First-principles data

In experiments on SnO2 (P42/mnm), the Poisson's ratio is 0.29 (298 K), the transverse speed of sound is 3.809 km/s (single crystal, Voigt-Reuss-Hill average of ultrasonic elastic constants) and the Debye temperature is 570 K. In experiments on SnO2 (cassiterite, P42/mnm), the longitudinal speed of sound is 6.95 km/s. With HSE06 hybrid DFT, we obtain for tin dioxide [I-42d, no. 122] an elastic constant C33 of 22.11 GPa, an elastic constant C44 of 7.53 GPa, a Poisson's ratio (Hill average) of 0.282, a longitudinal speed of sound in a polycrystal of 2.755 km/s, a transverse speed of sound in a polycrystal of 1.518 km/s and an elastic Debye temperature of 176.4 K. With MACE-MPA-0 (machine-learned potential), we obtain for RbNa2Bi [Fm-3m] a formation energy of -0.36 eV per atom.